Computed values

r²SCAN+rVV10 predicts that the (230) surface of ordered HgTe$_{0.75}$Se$_{0.25}$ [Pmn2$_{1}$] has a surface energy of 0.2 J/m^2.
DFT (r2SCAN) predicts that the (061) surface of B2 Ru1 V2 [Cmmm] has a surface energy of 3.4 J/m^2.
DFT (r2SCAN) gives Al1 C2 Cr4 Ge1 [P$\bar{6}$m2] a modulus of rigidity (G) of 112 GPa and a tensile modulus of 275 GPa.
G₀W₀@HSE06 gives Ba1 F5 La1 [C2/c] a lowest direct QP gap from one-shot GW starting from HSE06 of 11.53 eV and a G0W0 offset of the lowest direct gap above the band gap (HSE06 starting point) of 0.03 eV.
DFT (r2SCAN) predicts that Mn4C [Pm-3m] has a largest site-resolved magnetic moment of 4.33 Bohr magnetons, a magnetization of 1.00 T, a magnitude of the spin polarisation P at the Fermi energy of 22 % and an energy of the lowest non-ferromagnetic order relative to the ferromagnetic state of -228 meV per magnetic atom.
DFT (r2SCAN) gives SbO2(OH) [Fdd2] a mean atomic volume of 14 Å³/atom.
DFT (r2SCAN) predicts that the (113) surface of Cu1 O2 Se1 Sr2 [P4/mmm] has a surface energy of 0.8 J/m^2.
Experiment gives SnTe (phase not stated) a band gap of 0.3 eV (4 K, approximate). hybrid DFT (HSE06) predicts that SnTe (tin telluride) [Cmcm] has a calculated band gap of 0.2 eV.
DFT (r2SCAN) predicts that Ag2 Mg1 S2 Se2 Si1 [C2] has a density of 4.36 g cm⁻³, an energy relative to the most stable decomposition products of 66 meV/atom and a cohesive energy of 3.57 eV per atom.
DFT (r2SCAN) predicts that trigonal Na$_{4}$Ti$_{5}$O$_{12}$ has a net magnetic moment μ of 0.0 μB/atom.
DFT (r2SCAN) gives the (110) surface of Co1 V1 [Pm$\bar{3}$m] a surface energy of 2.8 J/m^2.
DFT (r2SCAN) gives the (100) surface of rock-salt calcium telluride [Fm$\bar{3}$m] an ionisation energy of 4.9 eV.
DFT (r2SCAN) predicts that the (110) surface of MnRh4Sn6 [I-42m] has a surface energy of 1.3 J/m^2.
DFT (r2SCAN) predicts that the (30-31) surface of Sc3Sn [P63/mmc] has a surface energy of 1.2 J/m^2.
In experiments on OsAl (Pm-3m), the formation enthalpy is -77 kJ/mol, or -0.399 eV/atom (powder, direct synthesis calorimetry). DFT (r2SCAN) predicts that CsCl-type OsAl has a ΔE$_{f}$ of -0.4 eV per atom.
hybrid DFT (HSE06) gives Cs1 Cu1 O2 [Cmcm] a calculated band gap of 3.0 eV.